{"formula": "Sr₂AlO₃H", "sg": "I4mm", "case": "at p = 12 GPa", "xc": "v2-sregTM", "calculated energy gap [eV]": 3.82}
{"formula": "post-perovskite magnesium metasilicate", "case": "ε = +2% along [010], all other strain components zero", "expt.": "unstrained MgSiO3 (enstatite, Pbca): band gap 8.8 eV (300 K, normal-incidence specular reflectance)", "xc": "SCAN+rVV10", "calculated lowest direct bandgap [eV]": 5.775}
{"formula": "Ru₂NiAl₃", "sg": "P3̄m1", "case": "biaxial ε∥ = +1.5%, (0001) plane", "xc": "vdW-DF3-opt2", "near-Fermi-level density of states (DOS, window half-width ≈ 0.2 eV) [states/eV per atom]": 0.243, "strain energy [meV per atom]": 7.115, "mean biaxial stress (tension positive) [GPa]": 5.782}
{"formula": "InBi", "sg": "P4/nmm", "xc": "LDA", "min. optical phonon freq. at Γ (imag. as negative) [cm^-1]": 40.33}
{"formula": "Fe₂CuAl₃", "sg": "P4/mmm", "case": "-1.5% uniaxial strain parallel to [110]", "xc": "LDA", "calculated energy gap [eV]": 0.00}
{"formula": "indium phosphide (InP)", "case": "biaxial ε∥ = -0.75%, (110) plane", "expt.": "unstrained InP (F-43m): volume 25.27 Å³/atom (diffraction)", "xc": "GFN1-xTB (tight binding)", "mean atomic volume [Å³/atom]": 26.4}
{"formula": "gallium niobate (GaNbO₄)", "sg": "C2/m", "case": "biaxial ε∥ = +3%, (010) plane", "xc": "HSE", "min. optical phonon freq. at Γ (imag. as negative) [cm^-1]": 118.7}
{"formula": "Cd₂Sn₂PSb₃", "sg": "C2", "xc": "HSE", "hole effective mass (harmonic mean over directions) [m₀]": 0.056}
{"formula": "Zr₃N₂", "sg": "R3̄m", "case": "+2.4% uniaxial strain parallel to [11̄00]", "xc": "GGA-PBEsol", "min. optical phonon freq. at Γ (imag. as negative) [cm^-1]": 90.49}
{"formula": "TiNbAl₂", "sg": "Fm3̄m", "case": "at the lattice parameters of TiNbRu₂", "xc": "WC+SOC", "remark": "doubtful", "near-Fermi-level density of states (DOS, window half-width ≈ 0.2 eV) [states/eV per atom]": 0.878}
{"formula": "MgHf₂C", "sg": "R3m", "xc": "LDA", "remark": "doubtful: it includes the strain energy of another functional's geometry", "energy relative to the P63/mmc phase [meV per atom]": 3.66}
{"formula": "LaZrCo₂Si₂", "sg": "P3̄m1", "case": "-3% equibiaxial strain in (0001), other strain components zero", "xc": "SevenNet-l3i5 (machine-learned potential)", "strain energy [meV per atom]": 33.30, "mean biaxial stress (tension positive) [GPa]": -10.68}
{"formula": "TiMoCu2Ge4", "sg": "P4mm", "xc": "PET-OMat-S (machine-learned potential)", "mean atomic volume [Å³/atom]": 15.0}
{"formula": "Ti₈Mo₂NiPt", "sg": "I4/mmm", "xc": "EAM (force field)", "mean atomic volume [Å³/atom]": 16.5}
{"formula": "HfZrSnC", "sg": "P6₃mc", "xc": "TPSS", "near-Fermi-level density of states (DOS, window half-width ≈ 0.2 eV) [states/eV per atom]": 0.392}
{"formula": "Mo₄Se₇S", "sg": "Cm", "xc": "rVV10", "formation energy [eV atom⁻¹]": -0.54}
{"formula": "CdGe2I6", "sg": "C2/m", "xc": "r2SCAN+rVV10+SOC", "mean atomic volume [Å³/atom]": 35.8}
{"formula": "AlLaSn", "sg": "P63/mmc", "xc": "optB88-vdW", "calculated energy gap [eV]": 0.00}
{"formula": "Mg₃Hg₃S₄Te₂", "sg": "P3m1", "xc": "MACE-MPA-0 (machine-learned potential)", "remark": "without LO-TO splitting", "highest optical phonon frequency at Γ [cm^-1]": 332}
{"formula": "Mg₇BeSe₈", "sg": "P3m1", "xc": "GGA-PBEsol", "formation energy [eV atom⁻¹]": -1.14}
{"formula": "BaSrLaTaO₆", "sg": "Cm", "xc": "SevenNet-0 (machine-learned potential)", "min. optical phonon freq. at Γ (imag. as negative) [cm^-1]": 28.01}
{"formula": "Li3InAl2S6", "sg": "I-4", "xc": "r²SCAN", "static dielectric constant κ": 6.9}
{"formula": "CsErS₂", "sg": "R3̄m", "case": "+2.4% equibiaxial strain in (0001), other strain components zero", "xc": "HSE", "remark": "doubtful: the run may have ended in a false, metastable or unconverged electronic or spin state", "calculated energy gap [eV]": 0.70}
{"formula": "AgPdAu6", "sg": "I4/mmm", "xc": "GGA-PBEsol", "bulk elastic modulus [GPa]": 172}